{"formula": "Sc2GeSb2Te7", "sg": "P-3m1", "case": "ε_biax = +2% in the (0001) plane, all other strains zero", "xc": "LDA", "calculated band gap [eV]": 0.26}
{"formula": "half-Heusler TiPtGe", "case": "[111] axis strained uniaxially by +1%", "xc": "PBEsol", "energy relative to the unstrained cell [meV/atom]": 1.037, "uniaxial stress, positive in tension [GPa]": 2.166}
{"formula": "In2GaTe2Se", "sg": "P-3m1", "case": "+3% biaxial strain in the (11-20) plane", "xc": "HSEsol", "calculated band gap [eV]": 0.00}
{"formula": "CrP", "sg": "Cmcm", "xc": "SevenNet-l3i5 (machine-learned potential)", "remark": "without LO-TO splitting", "highest zone-center phonon [cm-1]": 383}
{"formula": "rhombohedral BaTiO3", "sg": "R3m", "case": "+1.5% uniaxial strain along [11-20], other dimensions held", "xc": "LDA", "calculated smallest direct gap [eV]": 2.713, "observed": "unstrained BaTiO3 (tetragonal, P4mm): smallest direct gap 3.13 eV (single crystal, 298 K, from k^2 extrapolation, optical absorption edge)"}
{"formula": "SnSSe", "sg": "P21/m", "xc": "evGW0@r2SCAN", "calculated smallest direct gap [eV]": 1.926}
{"formula": "Rb2Cu2OSe", "sg": "Amm2", "xc": "r2SCAN", "electron effective mass [m_e]": 0.47}
{"formula": "Ca3SSe2", "sg": "P-3m1", "xc": "PET-OMat-S+D3(BJ) (machine-learned potential)", "volume [Å³/atom]": 24.4}
{"formula": "HfZrSnS6", "sg": "Cm", "xc": "r2SCAN+rVV10+SOC", "hole mass (harmonic mean over directions) [m_e]": 0.910}
{"formula": "D022 NbAl3", "case": "biaxially strained by -2.4% in the (110) plane", "xc": "optB88-vdW", "remark": "without LO-TO splitting", "highest zone-center phonon [cm-1]": 375}
{"formula": "SrTi2Pt2", "sg": "I4/mmm", "xc": "r2SCAN", "resistivity from phonons at 300 K (in the basal plane) [μΩ cm]": 20.33, "resistivity from phonons at 300 K (along c) [μΩ cm]": 36.71, "electron-phonon coupling constant λ": 0.242, "electrons' mean free path at 300 K [nm]": 8.441}
{"formula": "CdZnGeO4", "sg": "Pmc21", "xc": "HSE06", "remark": "doubtful: it relaxed to a cell whose proportions differ from the given one's by over 8%", "calculated band gap [eV]": 2.05}
{"formula": "CaBe2P2", "sg": "P-3m1", "xc": "r2SCAN", "elastic constant C33 [GPa]": 183.0, "elastic constant C44 [GPa]": 56.64, "Poisson's ratio (Hill average)": 0.195, "longitudinal speed of sound in a polycrystal [km/s]": 8.345, "transverse speed of sound in a polycrystal [km/s]": 5.135, "elastic Debye temperature [K]": 668.6}
{"formula": "Rh2O3(II)-type Ga2O3", "case": "biaxially strained by +0.5% in the (010) plane", "xc": "PBEsol", "volume [Å³/atom]": 9.5, "observed": "unstrained Ga2O3 (C2/m): volume 10.44 Å³/atom (273 K, diffraction)"}
{"formula": "MgBeSnPbP2As2", "sg": "P1", "xc": "HSE06", "volume [Å³/atom]": 23.9}
{"formula": "α-quartz GeO2", "sg": "P3121", "case": "[1-100] axis strained uniaxially by -0.8%", "xc": "r2SCAN", "energy relative to the unstrained cell [meV/atom]": 0.140, "uniaxial stress, positive in tension [GPa]": -0.409}